Simulation summary

We ran DFT-LDA on Ca4SiGe (R-3m) and found that its lowest optical phonon at the zone centre (negative if imaginary) is 101.9 cm⁻¹.
We ran GGA-PBEsol on Pt2Ge3S2Se3 (R3m) (pressure: 0.5 GPa) and found that its lowest optical phonon at the zone centre (negative if imaginary) is -47.82 cm⁻¹.
We ran vdW-DF3-opt2 on Ta2Ga (P63/mmc) and found that its lowest optical phonon at the zone centre (negative if imaginary) is -40.17 cm⁻¹.
When ordered W0.375Mo0.625 (C2) is calculated with GGA-PBEsol, the lowest optical phonon at the zone centre (negative if imaginary) is 130.1 cm⁻¹, the electron-phonon coupling constant λ is 0.356 and the electrons' mean free path at 300 K is 14.19 nm.
We ran GGA-PBEsol on Cs2PbCl2At2 (I4/mmm) (pressure: 6 GPa) and found that its lowest optical phonon at the zone centre (negative if imaginary) is -27.43 cm⁻¹.
When potassium dichloroargentate(I) (KAgCl2) (P-4m2) is calculated with r²SCAN (remark: doubtful), the lowest optical phonon at the zone centre (negative if imaginary) is 39.67 cm⁻¹.
We ran MEAM (force field) on rock-salt titanium(IV) carbide (Fm-3m) (+2% strain along the [111] axis, no transverse cell relaxation) and found that its lowest optical phonon at the zone centre (negative if imaginary) is 692.4 cm⁻¹.
When Ir7Ga (Fm-3m) is calculated with HSE12, the lowest optical phonon at the zone centre (negative if imaginary) is 92.89 cm⁻¹.
When Mg2ScPd2 (C2/m) (uniaxial strain ε = +1.6% along [001]) is calculated with PET-OMAD-S (machine-learned potential), the lowest optical phonon at the zone centre (negative if imaginary) is 79.53 cm⁻¹.
When NbNi2Si2 (I4/mmm) is calculated with GGA-PBEsol, the lowest optical phonon at the zone centre (negative if imaginary) is 161.6 cm⁻¹.
We ran PET-MAD-S 1.6 (machine-learned potential) on CsLiHgF6 (P312) and found that its lowest optical phonon at the zone centre (negative if imaginary) is 52.02 cm⁻¹.
When TiTaW4 (Cmmm) is calculated with PET-OMAD-S (machine-learned potential), the lowest optical phonon at the zone centre (negative if imaginary) is 135.8 cm⁻¹.
When BaRhZn2 (R-3m) is calculated with r²SCAN, the lowest optical phonon at the zone centre (negative if imaginary) is 51.82 cm⁻¹.
When NbVAl2 (I4/mmm) is calculated with r²SCAN, the lowest optical phonon at the zone centre (negative if imaginary) is 184.5 cm⁻¹.
When CrCu3As2 (P-4m2) is calculated with HSE, the lowest optical phonon at the zone centre (negative if imaginary) is 48.61 cm⁻¹.
We ran GGA-PBEsol on Cs2Al2As2S (C2/m) (pressure: 2 GPa) and found that its lowest optical phonon at the zone centre (negative if imaginary) is 51.68 cm⁻¹.
We ran r²SCAN on lanthanum oxyselenide (La2O2Se) (I4/mmm) and found that its lowest optical phonon at the zone centre (negative if imaginary) is 72.10 cm⁻¹, its mean lattice thermal conductivity at 300 K is 8.586 W/(m K), its lattice thermal conductivity across the c axis at 300 K is 10.63 W/(m K), its lattice thermal conductivity along the c axis at 300 K is 4.489 W/(m K) and its mean lattice thermal conductivity at 300 K with a single isotope of each element is 8.761 W/(m K).
When LuO3 (Cmcm) ((001)-plane biaxial strain: +2%) is calculated with GGA-PBEsol, the lowest optical phonon at the zone centre (negative if imaginary) is -206.9 cm⁻¹.
We ran GGA-PBEsol on ordered Sc0.2Al0.8N (I4/m) and found that its lowest optical phonon at the zone centre (negative if imaginary) is 287.2 cm⁻¹, its mean electronic relative permittivity is 6.234, its long-wavelength refractive index (mean over directions) is 2.497 and its birefringence (extraordinary less ordinary index) is 0.025. In the lab, Sc0.2Al0.8N (wurtzite, P63mc) shows a refractive index of 2.124 (film, at 1550 nm, in the basal plane, prism coupling).
When dilithium oxide (Li2O) (P42/mnm) ((110)-plane biaxial strain: -3.6%) is calculated with r²SCAN, the lowest optical phonon at the zone centre (negative if imaginary) is 116.8 cm⁻¹, the mean electronic relative permittivity is 2.813 and the long-wavelength refractive index (mean over directions) is 1.677. Measurements on unstrained Li2O (Fm-3m) find an electronic permittivity of 2.68 (infrared reflectivity). Measurements on unstrained Li2O (antifluorite (C1), Fm-3m) find a refractive index of 1.644 (at 589 nm).
When Ti3Sn2S5Se5 (P3m1) (pressure: 4 GPa) is calculated with rVV10, the lowest optical phonon at the zone centre (negative if imaginary) is 20.87 cm⁻¹.
When ZrNb3C4 (Pm-3m) is calculated with GGA-PBEsol, the lowest optical phonon at the zone centre (negative if imaginary) is 207.9 cm⁻¹.
We ran HSE on LaAuSO2 (P21) ((001)-plane biaxial strain: -2.4%) and found that its lowest optical phonon at the zone centre (negative if imaginary) is 50.02 cm⁻¹.
When V2PtC (R3m) is calculated with r²SCAN, the lowest optical phonon at the zone centre (negative if imaginary) is 115.5 cm⁻¹.